1. SrTiO3 in Imma: rigid-ion Morse (force field) (remark: doubtful) volume 12.1 Å^3/atom [expt.: SrTiO3 (Pm-3m): volume 11.85 Å³/atom (diffraction)]
2. La3P2Se in C2/m, monoclinic: SevenNet-0 (machine-learned potential) highest Γ-point phonon frequency of the simulation cell 267.2 cm⁻¹
3. BeCN2 in I-4m2, tetragonal: PET-OMat-S (machine-learned potential) lowest Γ-point phonon frequency excluding acoustic modes (imaginary reported as negative) 356.9 cm⁻¹, lattice thermal conductivity (κ_xx + κ_yy + κ_zz)/3 at 300 K 50.82 W/(m K), lattice contribution to the thermal conductivity normal to the c axis at 300 K 56.20 W/(m K), lattice thermal conductivity parallel to c (300 K) 40.07 W/(m K), Tr(κ_L)/3 at 300 K with zero isotopic mass variance 50.94 W/(m K)
4. RuNiRh in I4mm, tetragonal: r²SCAN+rVV10 DOS near E_F (about ±0.2 eV) 1.235 states/eV per atom, ⟨v_F⟩ 3.731 10⁵ m/s, ħω_p (directional average) 6.866 eV, Drude plasma frequency for light polarized in the basal plane 7.195 eV, bare c-axis plasma frequency ω_p,c 6.156 eV, orientationally averaged ρλ figure of merit 5.037 10⁻¹⁶ Ω m²
5. body-centered cubic niobium: HSE06 DOS near E_F (about ±0.2 eV) 1.244 states/eV per atom, ⟨v_F⟩ 6.750 10⁵ m/s
6. Ag2Ga3Al3 in R32: r²SCAN ρ 6.178 g/cm^3, mean nearest-neighbour (NN) spacing 2.640 angstrom, cell parameter a 7.280 angstrom, c-axis length 8.887 angstrom, avg. NN distance at the Ga site (14 neighbors) 2.994 angstrom
7. BeZnSeTe in Pmm2, orthorhombic: SCAN computed band-gap energy 1.88 eV
8. Cs2K3NaH4Br2 in Amm2: r²SCAN+D4 lowest Γ-point phonon frequency excluding acoustic modes (imaginary reported as negative) 35.37 cm⁻¹, orientationally averaged electronic relative permittivity ε_r,∞ 2.409, zero-frequency electronic refractive index (directional average) 1.552
9. ordered ZrSi0.25Ge0.75 in Pm, monoclinic: PBEsol ΔE_f -0.93 eV atom⁻¹
10. ordered Cd0.75Zn0.25Se in Cm, monoclinic: r²SCAN hole effective mass (harmonic mean over directions) 0.299 m₀
11. Ti2GaP in R-3m, rhombohedral: PBEsol lowest Γ-point phonon frequency excluding acoustic modes (imaginary reported as negative) 157.6 cm⁻¹
12. ordered Ge0.4Sn0.6 in R3m, rhombohedral, +1.5% isotropic strain within the (0001) plane: r²SCAN strain-induced change in total energy 4.710 meV per atom, mean biaxial stress (tension positive) 1.630 GPa
13. Cs2AgRhCl6 in P-3m1, trigonal: optB88-vdW incompressibility 15 GPa
14. Ni5SbTe2 in I4/mmm, tetragonal, at a pressure of 8 GPa: r²SCAN+rVV10 volume 15.2 Å^3/atom
15. SrAl2C2 in P-3m1, +1.6% biaxial strain in the (0001) plane: PET-OMat-S (machine-learned potential) volume 14.7 Å^3/atom
16. La2O3 (lanthanum oxide) in P4_2/mcm, tetragonal: r²SCAN static dielectric constant κ 19.5 [expt.: La2O3 (P-3m1): static permittivity 30 (approximate)]
17. Si4C3Ge in Pmm2, orthorhombic, at a pressure of 12 GPa: r²SCAN cell parameter a 3.044 angstrom, b-axis lattice constant 6.635 angstrom, c-axis length 4.580 angstrom, ρ 3.967 g/cm^3, mean nearest-neighbour (NN) spacing 1.919 angstrom, shortest Ge nearest-neighbour distance 2.259 angstrom
18. Hf4NbWAl6 in C2/m: HSE06 elastic-constant Debye temperature T_D 353.3 K
19. TiReS2Te2 in P3m1, trigonal: r²SCAN+D3(BJ) DOS near E_F (about ±0.2 eV) 0.743 states/eV per atom
20. Ga3AlAs2P2 in Cmm2, orthorhombic: HSE06 computed E_g^dir 1.939 eV
21. α-AgGaO2 in R-3m: r²SCAN+D3(BJ) (remark: doubtful) static dielectric constant κ 10.6
22. NaSr2InBr6 in R3, rhombohedral: PBEsol CBM effective mass 0.88 m₀
23. Ni4Al in I4/m, tetragonal: LDA DOS near E_F (about ±0.4 eV) 1.255 states/eV per atom
24. SrAuSb in P-6m2, hexagonal, ε_[11-20] = +1.6%, uniaxial: MACE-MPA-0 (machine-learned potential) lowest Γ-point phonon frequency excluding acoustic modes (imaginary reported as negative) 28.09 cm⁻¹